Simulation summary

PBE gives Y2GeSiO7 (space group Pm) a shortest Y nearest-neighbour distance of 2.204 angstrom and a maximum distance from Y to its first-shell neighbors of 2.543 angstrom.

PBEsol gives HfCo6Ge6 (space group P6/mmm) (+1.2% biaxial strain in the (0001) plane) a cell volume per atom of 12.9 Å^3/atom.

PET-OMAD-S+D3(BJ) (machine-learned potential) predicts that S (space group P3121) (+1.5% biaxial strain in the (0001) plane) (remark: doubtful: it relaxed to a cell whose proportions differ from the given one's by over 8%) has a cell volume per atom of 20.8 Å^3/atom. Experiment gives unstrained S (Fddd) a volume of 25.32 Å³/atom (diffraction).

SevenNet-l3i5 (machine-learned potential) gives rocksalt CNb (space group Fm-3m, No. 225) (at the lattice parameters of NbN) a polycrystalline shear modulus in the Voigt-Reuss-Hill approximation of 182.9 GPa, a Young's modulus (Voigt–Reuss–Hill average) of 466.7 GPa, a C11 of 763.4 GPa, a C12 of 139.3 GPa, a C44 of 125.9 GPa and a VRH Poisson's ratio of 0.276. Measurements on unstrained CNb (Fm-3m) find a Young's modulus of 580 GPa. Measurements on unstrained CNb (cubic, Fm-3m) find a shear modulus of 200 GPa (293 K). Measurements on unstrained CNb (fcc, Fm-3m) find a Poisson's ratio of 0.21. Measurements on unstrained CNb (rock salt, Fm-3m) find a C11 of 620 GPa (single crystal), a C12 of 200 GPa (single crystal) and a C44 of 150 GPa (single crystal).

LDA predicts that orthorhombic tantalum niobium nitride TaNbN2 (space group Fdd2, No. 43) has a computed electronic band gap of 0.00 eV.

PBE0@PBE gives alpha-MoO3 (space group Pnma) (+5.4% shear strain between [010] and [100]) a computed electronic band gap of 4.03 eV. Measurements on unstrained MoO3 (Pnma) find a band gap of 2.8 eV (powder, diffuse reflectance).

PBEsol gives orthorhombic tantalum sulfide Ta2S5 (space group Pmmn, No. 59) a lowest zone-center optical phonon frequency (negative if imaginary) of 25.65 1/cm.

PET-MAD-S 1.6 (machine-learned potential) gives trigonal Ga3In2N9Sc3Y (space group P31m, No. 157) (under uniaxial strain of -3% in the [1-100] direction) a cell volume per atom of 11.2 Å^3/atom.